Calculated properties

Calculations on lithium silver bismuth bromide (Li₂AgBiBr₆) (space group R3, #146) with HSE06 hybrid DFT yield a calculated bandgap energy of 3.61 eV.

Calculations on AlB₂As₃ (space group I-4m2, #119) with SCAN0 yield a calculated bandgap energy of 2.15 eV.

With r2SCAN meta-GGA, we obtain for InAl3N2P2 (space group Cm) (on the lattice of InAl3N2As2) a calculated bandgap energy of 0.00 eV.

Calculations on cadmium mercury zinc selenide (CdHg₃ZnSe₅) (space group R3m, #160) with HISS+SOC yield a calculated bandgap energy of 0.50 eV.

With HSE12s, we obtain for intermetallic BaLa₂Zn₂ (space group Cmmm, #65) a calculated bandgap energy of 0.00 eV.

With PBEsol+D3(BJ), we obtain for intermetallic SrAg₅ (space group F-43m, #216) (cell parameters taken from CaAg₅) a calculated bandgap energy of 0.00 eV.

As measured, In6P5Sb (alloy, F-43m) has a band gap of 1.03 eV (film, 10 K, fit to optical absorption spectrum). With HSE06 hybrid DFT, we obtain for In₆P₅Sb (space group P3m1, #156) a calculated bandgap energy of 0.00 eV.

In experiments on ZnS (phase not stated), the band gap is 3.68 eV (300 K, direct). Calculations on zinc sulfide (ZnS) (space group R3m, #160) with DD-r2SCANH yield a calculated bandgap energy of 3.90 eV.

With PBEsol+D3(BJ), we obtain for Ba₃SSe₂ (space group Immm, #71) (cell parameters taken from Sr₃SSe₂) a calculated bandgap energy of 1.47 eV.

Calculations on RbK₃Zn₂As₂H₂ (space group Pm, #6) (uniaxial ε_[001] = -3.6%, ε⊥ = 0) with M06-SX yield a calculated bandgap energy of 2.39 eV.

Calculations on cesium gold arsenide (Cs₂AuAs) (space group Cmcm, #63) (biaxially strained by -1.5% in the (001) plane) with mBJ yield a calculated bandgap energy of 1.40 eV.

With DFT (PBEsol), we obtain for LuSbO4 (space group I41/a) (on the lattice of LaSbO4) a calculated bandgap energy of 1.73 eV.